Simulation summary

r²SCAN predicts that Sc6SnSe5 (C2/m) has a DOS at E$_{F}$ with SOC of 0.52 per eV per atom. r²SCAN+rVV10 predicts that Ba$_{2}$GaTiTe$_{5}$ (Cmc2$_{1}$) has a Ba 5p electron count per atom (filled states) of 6.0, a barycentre of the filled part of the Ba 5p band referenced to the valence band edge E$_{v}$ of -13.50 eV, a Ga 4s electron count per atom (filled states) of 1.2, a barycentre of the filled part of the Ga 4s band referenced to the valence band edge E$_{v}$ of -7.36 eV, a Ga 4p electron count per atom (filled states) of 1.9 and a Ti 3d electron count per atom (filled states) of 2.7. r²SCAN predicts that Ca$_{8}$Ag$_{2}$Al (C2/m) has an interband ε$_{2}$ at 3 eV of 2.9 and an interband ε$_{2}$ at 5 eV of 2.8. r²SCAN predicts that YScZr$_{2}$P$_{4}$ (P2/m) has a reflectivity (450 nm) of 41 %, a reflectivity (550 nm) of 35 %, a reflectivity (633 nm) of 32 % and a reflectivity (650 nm) of 31 %. r²SCAN+rVV10 gives Ag$_{3}$NbTe$_{2}$S$_{2}$ (Cmm2) a band gap pressure coefficient of -30.3 meV/GPa, a calculated hydrostatic deformation potential of the gap (dE_g/dlnV) of 0.80 eV, a calculated direct band gap deformation potential ∂E$_{g}$,dir/∂ln V of 0.95 eV and a bulk modulus −V(∂P/∂V) of 26.3 GPa. As measured, IrGe (orthorhombic MnP-type, Pnma) has a Debye temperature of 158 K (ceramic, calorimetric, low-temperature specific heat fit below 6 K). r²SCAN predicts that IrGe (P63/mmc) (remark: metallic, and in good metals electrons carry most of the heat) has a bulk/shear modulus ratio of 2.64, a longitudinal speed of sound of 4.78 km s⁻¹, a speed of sound (transverse waves) of 2.40 km s⁻¹, a Debye-averaged speed of sound of 2.69 km s⁻¹, a Debye temperature θ$_{D}$ of 317 K and a minimum lattice thermal conductivity of 0.83 W/m·K. HSE predicts that RbScIn2Cl6 (R-3) has a calculated band-gap energy of 4.09 eV. r²SCAN shifted to the HSE06 gap predicts that Ba$_{3}$CuTi$_{2}$O$_{8}$ (C2/m) has a threshold energy for direct absorption of 1 per micrometer of 4.65 eV, a calculated E$_{onset}$ − E$_{g}$ of 0.76 eV, a threshold energy for direct absorption of 10 per micrometer of 6.98 eV, a direct absorption coefficient at 589 nm of 0.00 per μm and a η$_{max}$ of an ideal 0.5 μm thick solar cell (direct transitions only) of 0.0 %. r²SCAN shifted to the HSE06 gap predicts that CdAlRhS$_{4}$ (P4$_{1}$22) has a long-wavelength limit of the optical refractive index n$_{∞}$ of 2.73, an electronic contribution to the dielectric constant of 7.45, a refractive index at 589 nm of 2.96, a long-wavelength birefringence of 0.034, a birefringence Δn at 589 nm of 0.054 and an Abbe number V$_{d}$ of 8.5. r²SCAN+U predicts that Na2Ni(SeO4)2·2H2O (P-1) has a largest magnetic moment from the spin density integrated over an atomic sphere of 1.72 μ_B. GW (G₀W₀@r²SCAN) predicts that MgHg$_{2}$CdSe$_{4}$ (I$\bar{4}$2m) has a calculated band-gap energy of 1.31 eV. r²SCAN gives Pd$_{5}$In$_{2}$Ge (Pbam) an electronic density of states at the Fermi level N(E$_{F}$) of 0.34 per eV per atom. r²SCAN predicts that Y4RuAg (F-43m) has a formation enthalpy of -0.27 eV/atom. r²SCAN gives Fe2NiGaN (P4/mmm) (remark: metallic, and in good metals electrons carry most of the heat) a bulk/shear modulus ratio of 1.92, a longitudinal speed of sound of 6.24 km s⁻¹, a speed of sound (transverse waves) of 3.46 km s⁻¹, a Debye-averaged speed of sound of 3.85 km s⁻¹, a Debye temperature θ$_{D}$ of 518 K and a minimum lattice thermal conductivity of 1.5 W/m·K. r²SCAN gives ZrTi2In5 (I4/mmm) a worst-axis resistivity scaling figure of merit ρ$_{0}$ × λ of 45.2 ×10⁻¹⁶ Ω m². r²SCAN predicts that Ag$_{3}$ScF$_{7}$ (Cm) has a calculated band-gap energy of 0.00 eV.